First-principles data

| compound | space group | system | method | result | observed |
|---|---|---|---|---|---|
| K2SnSe3 | P21/c | - | DFT-HSE06 | net magnetization 0.00 μ_B/atom | - |
| AgGaSnSe4 | I-4 | - | DFT-r2SCAN | mass density 5.27 g/cm3; formation energy ΔEcp relative to the most competing phases 3 meV/atom; cohesive energy of the solid 3.21 eV atom⁻¹ | AgGaSnSe4 (tetragonal): density 5.419 g/cm³ (calculated from X-ray cell) |
| NiIrO4 | Cmmm, orthorhombic | - | r²SCANh | mean atomic volume 10.2 Å^3/atom | - |
| Bi23Ge2AsO40 | P1 | - | r²SCANh | formation energy -1.33 eV atom⁻¹ | - |
| KAgTe | P4/nmm | - | r²SCAN+rVV10 | formation energy -0.73 eV atom⁻¹ | - |
| Y3Ge6N11 | P4bm, tetragonal | - | DFT-HSE06 | theoretical direct gap Eg^dir 4.20 eV; theoretical energy gap including spin-orbit interaction 4.07 eV | - |
| In7AlAs8 | F-43m, cubic | - | HSE06+D3 | mean atomic volume 26.6 Å^3/atom | - |
| Ni2Ir | Cmcm, orthorhombic | - | DFT-r2SCAN | crystal elongation from the Wulff construction 1.01; Wulff shape flatness 1.02; Wulff-shape surface energy Σγ_hkl A_hkl/ΣA_hkl 2.294 J m⁻²; energy of formation for a particle 5 nanometres in size 0.253 eV atom⁻¹; sphericity Ψ of the equilibrium particle shape 0.93 | - |
| tristrontium aluminate | I4/mmm, tetragonal | site: Sr1 | r²SCAN+U ΔSCF, scaled to measurement | estimated lowest 4f→5d absorption energy of Ce³⁺ 1.87 eV | - |
| Co2InGe | Fm-3m | (210) surface | DFT-r2SCAN | surface energy 0.80 J m⁻² | - |
| Mg2CdSe3 | Cmc2_1, orthorhombic | - | r²SCAN+rVV10 | formation energy -1.21 eV atom⁻¹ | - |
| Mg4CdTe5 | P3m1, trigonal | - | G0W0@r²SCAN | theoretical Eg (G0W0) 2.99 eV | - |
| Cd2TeS | Pna2_1, orthorhombic | - | DFT-HSE06 | theoretical direct gap Eg^dir 1.83 eV; theoretical energy gap including spin-orbit interaction 1.66 eV | - |
| ZrBeAsP | Cc, monoclinic | - | DFT-r2SCAN | mean atomic volume 17.8 Å^3/atom | - |
| NaBC4N4 | Fd-3m | (221) surface | DFT-r2SCAN | surface energy 0.21 J m⁻² | - |
| ThPdAl | P-62m | neutral Th vacancy, Th-rich | DFT-r2SCAN | defect formation energy 3.11 eV | - |
| GaV3N2 | P6_3/mmc, hexagonal | - | DFT-r2SCAN | mass density 6.35 g/cm3; formation energy ΔEcp relative to the most competing phases 47 meV/atom; cohesive energy of the solid 5.39 eV atom⁻¹; D(EF) 0.38 per eV per atom | - |
| Cu2BeSiTe4 | I-4, tetragonal | - | DFT-HSE06 | theoretical direct gap Eg^dir 1.78 eV; theoretical energy gap including spin-orbit interaction 1.27 eV; mass density 5.57 g/cm3; formation energy ΔEcp relative to the most competing phases -13 meV/atom | - |
| Ag3O | P-31m, trigonal | - | DFT-r2SCAN | mean atomic volume 15.3 Å^3/atom | volume 15.16 Å³/atom (diffraction) |
| NaBa2IO6 | Fm-3m | - | r²SCAN+rVV10 | mass density 6.06 g/cm3; formation energy ΔEcp relative to the most competing phases -89 meV/atom; cohesive energy of the solid 4.50 eV atom⁻¹ | - |
| rhodium | - | - | DFT-r2SCAN | G 162 GPa; Young modulus 409 GPa | shear modulus 154.2 GPa, Young's modulus 386.4 GPa (fcc) |
| Si2BP | I-42d, tetragonal | - | DFT-r2SCAN | mass density 2.67 g/cm3; formation energy ΔEcp relative to the most competing phases 38 meV/atom; cohesive energy of the solid 4.93 eV atom⁻¹ | - |
| VCrAlC | P-3m1, trigonal | (01-11) surface plane | DFT-r2SCAN | surface energy 2.16 J m⁻² | - |
| Ba2Bi2O5 | P2_1/c, monoclinic | (1 0 0) surface plane | band alignment (HSE06, as a correction to r²SCAN+rVV10) | HER driving force of conduction-band electrons at pH 7 from HSE06 1.60 eV; OER driving force of photogenerated holes at pH 7 from HSE06 0.06 eV; limiting overpotential available for splitting neutral water on the most stable crystal face at the HSE06 level 0.06 eV | - |